Simulation summary

KLaZrSnO6 (space group I-4), +2% biaxial strain in the (110) plane / DFT (PBEsol) / computed smallest direct gap: 3.574 eV
rhombohedral TaYMg2O6 (space group R3, rhombohedral) / HSEsol / computed smallest direct gap: 6.028 eV
rhombohedral Hg4PbMg2Se7 (space group R3m, rhombohedral), at 1 gigapascals / HSE06 hybrid DFT / computed smallest direct gap: 0.722 eV
tetragonal ZnBa2N2 (space group I4/mmm, tetragonal) / optB88-vdW / computed smallest direct gap: 0.572 eV
monoclinic SnZnCu2STe3 (space group Cm, monoclinic) / HSE06 hybrid DFT (remark: doubtful) / computed smallest direct gap: 0.632 eV
trigonal GeC (space group P3m1, trigonal), at 5 gigapascals / HSE06@PBE / computed smallest direct gap: 4.309 eV
Ruddlesden-Popper SnSr2O4 (space group I4/mmm, tetragonal), uniaxially strained by -1% along [110] / mTASK / computed smallest direct gap: 5.201 eV; vs observed: unstrained SnSr2O4 (Cmce): optical gap = 4.6 eV (roughly, at an unstated temperature, by optical absorption)
rhombohedral Mg3CdSe2Te2 (space group R3m, rhombohedral), at 2 gigapascals / HSE06 hybrid DFT / computed smallest direct gap: 2.239 eV